Computed values

Mo2 Ta1 (No. 69) | r²SCAN | enthalpy of formation: -0.09 eV/atom
Hg3 Mg8 Os1 S12 (No. 1) | r²SCAN (remark: the magnetic order is undecided) | magnetic moment per atom: 0.08 Bohr magnetons per atom
Au3Pb2 (Fdd2) | r2SCAN+rVV10 | bulk modulus B: 83 GPa
Gd3SbO7 (Cmcm) | r²SCAN | particle elongation (Gibbs–Wulff construction): 1.19 | flatness of the equilibrium crystal habit: 1.12 | Wulff area fraction of the main facet family: 56 % | area-averaged γ of the equilibrium crystal shape (ECS): 1.182 J m⁻² | formation energy E_f of 5 nm NPs: -3.017 eV/atom | sphericity of the equilibrium crystal shape: 0.87
(102) chalcopyrite zinc silicon arsenide surface | r²SCAN | surface energy σ: 0.81 J m⁻²
Si3 Yb5 (No. 140) | r²SCAN | enthalpy of formation: -0.66 eV/atom; vs expt.: Si3 Yb5 (P63/mcm): formation enthalpy = -386.4 kJ/mol (298 K, Knudsen effusion mass spectrometry and weight loss)
GdCoAl5 (P4/mmm) | r2SCAN+rVV10 | particle elongation (Gibbs–Wulff construction): 1 | flatness of the equilibrium crystal habit: 1.217 | area-averaged γ of the equilibrium crystal shape (ECS): 1.76 J m⁻² | formation energy E_f of 5 nm NPs: -0.201 eV/atom | sphericity of the equilibrium crystal shape: 0.96
(11-20) Al2 Fe3 Ge1 surface (No. 194) | r2SCAN+rVV10 | surface energy σ: 1.98 J m⁻²
(001) N1 Ta2 Zr1 surface (No. 129), slab: large | r²SCAN | r2SCAN E_ad(CO): -0.995 eV
Si2(CN2)N2 (Aea2) | r2SCAN+rVV10 | enthalpy of formation: -0.80 eV/atom
Ti2Sn3 (Cmce) | RPBE (remark: −1.43 eV and −0.50 eV on other faces) | RPBE adsorption energy of N: -1.48 eV
Ba1 Ca1 O6 Se1 Sr1 (No. 216) | HSE | calculated minimum vertical gap between the valence and conduction bands: 4.48 eV
orthorhombic praseodymium gallate | HSE | theoretical density: 7.35 g cm⁻³ | E_hull (compound itself excluded from the hull): 14 meV/atom; vs expt.: density = 7.399 g/cm³ (perovskite, from unit-cell volume)
C1 Te1 Zr2 (No. 194) | r2SCAN+rVV10 | enthalpy of formation: -1.08 eV/atom
Cu1 Ir2 Tb2 (No. 71) | r²SCAN (remark: 4f moments left out) | magnetic moment per atom: 0.00 Bohr magnetons per atom
Zn2GeSiN4 (P21) | r2SCAN+rVV10 | shear modulus: 114 GPa | E-modulus: 288 GPa
gallium(III) telluride (No. 9) | a learned potential, on slabs that it relaxed and DFT didn't | ⟨γ⟩_Wulff (MLIP-relaxed slabs, not DFT-relaxed): 0.52 J m⁻² | relative area of the predominant {hkl} family on the equilibrium crystal shape (ECS), from MLIP-optimized slabs without DFT reoptimization: 19 % | flatness of the equilibrium crystal shape from slabs relaxed with a machine-learning potential rather than DFT: 1.13 | Wulff shape elongation (MLIP-relaxed slabs, no DFT relaxation): 1.08 | ECS sphericity from MLFF-relaxed slabs without DFT relaxation: 0.95
(001) ditellurium pentoxide surface (No. 4) | r²SCAN | E_vac − E_VBM: 7.42 eV
PrYO3 (Pnma) | r²SCAN (remark: 4f moments left out) | magnetic moment per atom: 0.00 Bohr magnetons per atom
In1 P1 S4 (No. 82) | r2SCAN+rVV10 (remark: no self-trapped carrier was found) | self-trapping energy for holes: 0.00 eV
CaC2 (I4/mmm) | HSE | calculated bandgap: 2.53 eV
CsSbTeO6 (P312), neutral O vacancy | HSE | net moment change per monovacancy (ΔM_vac): 0.00 μB
Ni3Sn-type MoRh3 | r²SCAN | atomic volume: 14.0 Å3/atom; vs expt.: volume = 14.02 Å³/atom (diffraction)
(100) Br1 Mo1 O4 Pr1 surface (No. 12) | r²SCAN (remark: on (100), next to Mo and O) | ΔE‡_diss(H2*, r²SCAN): 1.94 eV | DFT-r2SCAN reaction barrier for H2 dissociation starting from the free molecule and clean surface: 1.787 eV | E_ads(dissociated H2, adjacent fragments, r2SCAN): 0.68 eV | H2 dissociation TS energy (r2SCAN): 1.79 eV
wolframite-type scandium tantalate (No. 13) | r2SCAN+rVV10, averaged at 300 K | avg. m_h*: 3.49 m_0
Hg1 Li2 Se4 Si1 (No. 31) | r2SCAN+rVV10 | enthalpy of formation: -0.83 eV/atom
Hf4CN (I41md) | GGA-PBEsol | atomic volume: 15.5 Å3/atom
Al1 In3 N4 (No. 31) | a fit to the RPA's screening (on r2SCAN's bands) | inverse screening length μ: 1.33 Å⁻¹
Mg2SnGeP4 (I-4) | r2SCAN with spin-orbit coupling | r2SCAN valence-band split-off energy: 0.072 eV | VB-edge spin splitting Δ_v from r2SCAN: 0.000 meV | linear spin-splitting coefficient at the valence band maximum (r2SCAN): 0.00 eV Å | Rashba contribution to the spin texture at the valence band edge (r2SCAN): 0.00 % | CB-edge spin splitting Δ_c from r2SCAN: 12 meV
B2 La1 Rh3 (No. 191) | GGA-PBEsol | magnetic moment per atom: 0.00 Bohr magnetons per atom
Ga3 Ni1 Zr2 (No. 8) | r²SCAN | atomic volume: 16.6 Å3/atom
As1 Ga1 In1 P1 (No. 160) | the study of doping limits (r2SCAN+rVV10, against HSE06's band edges) | n-type doping limit below the CBM: -0.64 eV | E_F − E_V at the p-type doping limit: -0.75 eV